Simulation summary

Crystal; Space group; System; Functional; Result; observed
TiSrLi2O4; I-42m; -; r²SCAN; atomic volume 12.0 Å³/atom; -
Ti2FrF6; C2/c; -; r2SCAN+U; formation energy from the elements -3.46 eV per atom; -
Cs5Co2F12; P4/m; -; r2SCAN+U; formation energy from the elements -2.61 eV per atom; -
Mn2SrBaP4; Amm2; -; r²SCAN; "mass per unit volume 4.19 g/cm3; ΔE vs. competing phases 21 meV/atom; cohesive energy per atom 3.97 eV per atom; D(E_F) 0.11 per eV per atom"; -
Mg3CoNi2; Fd-3m; -; r²SCAN; net magnetization 0.00 μB/atom; -
ZnK2Te2; Ibam; -; HSE06; theoretical band gap E_g 2.89 eV; band gap = 3.0 eV (powder, optical)
Ho2HfO4Br2; Ccce; -; PBE; atomic volume 19.1 Å³/atom; -
Sn3V2Ti3; P63/mcm; -; r²SCAN; net magnetization 0.00 μB/atom; -
CoNiGeO4; Imma; -; PBE; atomic volume 10.4 Å³/atom; -
hafnium dioxide; P-3m1; -; vdW-DF3-opt2; net magnetization 0.00 μB/atom; -
NaRbSb2O6; P-31m; -; r2SCAN+rVV10; "mass per unit volume 4.55 g/cm3; ΔE vs. competing phases 53 meV/atom; cohesive energy per atom 4.24 eV per atom"; -
Mn6Ni5K6O23; P1; pH: 7; a Pourbaix diagram (r2SCAN+U, with tabulated energies of ions and oxides); "ΔG_pbx (pH 7, 1.23 V) 0.18 eV per atom; atomic fraction lost to dissolution or gas evolution at pH 7 and 1.23 V (excluding O and H) 35 %; volume ratio of oxygen-containing solid products to the parent phase at pH 7 and 1.23 V 0.5"; -